First-principles data

Formula & Symmetry & System & Method & Remark & Result & lab value \\
\hline
(110)-oriented cation-ordered rock-salt lithium orthoniobate surface & - & top layer Li2O2, then Li2Nb, from the bulk band edges & DFT (r2SCAN) & - & electron affinity 2.04 eV & - \\
(0001)-oriented trigonal ordered CrSe0.5S1.5 surface & P3m1 & top layer S, then Cr, S and Se, from the bulk band edges & hybrid DFT (HSE06) & - & electron affinity 5.76 eV & - \\
Sr3LaP3 & P213 & (100) surface, ending in half a plane of P over SrLa & r2SCAN+rVV10 & - & outer atoms move out from slab middle (P) -0.08 Å & - \\
monoclinic ordered Sc0.25Al0.75N & Cm & missing Al atom, on the 2a site, fractional coordinates 0.24, 0, 0.9 & r2SCAN with HSE06 band edges & - & zero phonon line (electron capture at charge -1) 2.75 eV; relaxation energy (electron capture at charge -1) 0.50 eV; mean phonon energy (electron capture at charge -1) 65 meV; lower bound on the Huang Rhys factor (electron capture at charge -1) 7.7; classical barrier to nonradiative capture (electron capture at charge -1) 2.54 eV; emission peak if radiative (electron capture at charge -1) 2.25 eV & - \\
cubic ordered Cd0.125Zn0.875Se & F-43m & antisite Se on the Cd sublattice & DD-RSH-CAM & - & transition level above valence band (-1/-2) 2.34 eV; transition level below conduction band (-1/-2) 0.48 eV & - \\
maslovite (BiPtTe) & - & (100) slab, top layer BiTe, then 2 Pt & r2SCAN+rVV10 & - & outer atoms move out from slab middle (Te) -0.01 Å; outer atoms move out from slab middle (Bi) 0.01 Å & - \\
triclinic Ag2CdZn3Ga2S8 & P1 & missing Ag atom, on the 1a site, fractional coordinates 0, 0, 0 & r2SCAN with HSE06 band edges & further charges may be stable & transition level above valence band (0/-1) 0.30 eV; transition level below conduction band (0/-1) 2.36 eV & - \\
orthorhombic Mg2(BO3)F & Pnma & substitutional S impurity at the F site & r2SCAN with HSE06 band edges & further charges may be stable & unpaired electrons (charge +3) 0.00; unpaired electrons (charge +1) 0.00; unpaired electrons (charge 0) 1; unpaired electrons (charge -1) 0.00 & - \\
rhombohedral Cu2SnCl6 & R-3 & - & r2SCAN+rVV10 & - & layer thickness between outermost nuclei 2.86 Å; layer strain when freed 0.4 %; layer spacing in the crystal 5.85 Å; shortest contact between layers 3.63 Å & - \\
orthorhombic Mg2GeSiN4 & Pmn2_1 & missing Mg atom & r2SCAN with HSE06 band edges & - & zero phonon line (electron capture at charge -1) 1.89 eV; relaxation energy (electron capture at charge -1) 0.60 eV; mean phonon energy (electron capture at charge -1) 77 meV; lower bound on the Huang Rhys factor (electron capture at charge -1) 7.8; classical barrier to nonradiative capture (electron capture at charge -1) 0.69 eV; emission peak if radiative (electron capture at charge -1) 1.29 eV & - \\
BeGeAs2 & I-42d & Be on Ge's site, in the growth that favours it most & r2SCAN with HSE06 band edges & further charges may be stable & formation energy with Fermi level at valence band top (charge 0) 1.27 eV; formation energy with Fermi level at valence band top (charge -1) 1.31 eV; formation energy with Fermi level at valence band top (charge -2) 1.45 eV & - \\
rhombohedral LaAlO3 & R-3c & La migration by the vacancy mechanism, charge: 3, path: the easiest & r2SCAN on a learned potential's paths & - & migration barrier 4.89 eV & - \\
rhombohedral Ca3NiMnO6 & R-3c & - & r2SCAN+U & - & formation energy -2.59 eV per atom & - \\
(010)-oriented triclinic BiFeOTe2 surface & P1 & top layer Te, then Te and 2 Fe & DFT (r2SCAN) & - & work function 4.88 eV & - \\
hexagonal Hf5CuPb3 & P6_3/mcm & neutral missing Hf atom, 4d position, fractional coordinates 1/3, 2/3, 0, hafnium-rich environment & DFT (r2SCAN) & - & unrelaxed formation energy 1.37 eV & - \\
orthorhombic MnS2 (manganese disulfide) & Pnnm & - & DFT (r2SCAN) & - & volume 17.4 Å³ per atom & MnS2 (Pa-3): volume 18.76 Å³/atom (diffraction) \\
(110)-oriented monoclinic CuSi2P3 surface & Cc & top layer P, then Si and P, from the bulk band edges & DFT (r2SCAN) & - & ionization potential 5.33 eV & - \\
ilmenite-type magnesium metagermanate & R-3 & substitutional Cl impurity at the O site, at the chemical potential limit most favorable to the defect & r2SCAN with HSE06 band edges & further charges may be stable & formation energy with Fermi level in mid gap 2.58 eV & - \\
(102)-oriented tetragonal Ba2TmCu3O6 surface & P4/mmm & top layer O, then Cu (out of CuO), O and Ba and, on the other side, top layer O (out of CuO), then Tm & DFT (r2SCAN) & - & mean surface energy 1.08 J/m²; mean tensile surface stress averaged over directions 0.5 N/m & - \\
27R-silicon carbide & - & substitutional B impurity at the C site, Wyckoff site 3a, (x, y, z) = (0, 0, 0.03), atomic chemical potentials minimizing the defect formation energy & r2SCAN with HSE06 band edges & - & formation energy with Fermi level at valence band top (charge +1) 1.55 eV; formation energy with Fermi level at valence band top (charge 0) 1.93 eV; formation energy with Fermi level at valence band top (charge -1) 2.97 eV & - \\
(0001)-oriented trigonal CsFe3(SeO3)2F6 surface & P-3m1 & top layer half a plane of Cs, then 3 O, from the bulk band edges & hybrid DFT (HSE06) & - & ionization potential 6.59 eV & - \\
pyrochlore Y2Ge2O7 & Fd-3m & N on O's site, site 48f at 0.42 0.12 0.12 & r2SCAN with HSE06 band edges & further charges may be stable & transition level above valence band (+3/0) 1.40 eV; transition level below conduction band (+3/0) 3.79 eV; transition level above valence band (0/-1) 2.38 eV; transition level below conduction band (0/-1) 2.81 eV & - \\
(001)-oriented orthorhombic Hf2Co3Si4 surface & Pbcn & top layer half a plane of Hf, then Si & DFT (r2SCAN) & - & work function 3.76 eV & - \\
cubic C (carbon) & Fd-3m & substitutional P neighboring substitutional S & hybrid DFT (HSE06) & P_C–S_C(+3) may not be converged & binding energy (positive if they attract) (Fermi level at the valence band's top) -3.30 eV & - \\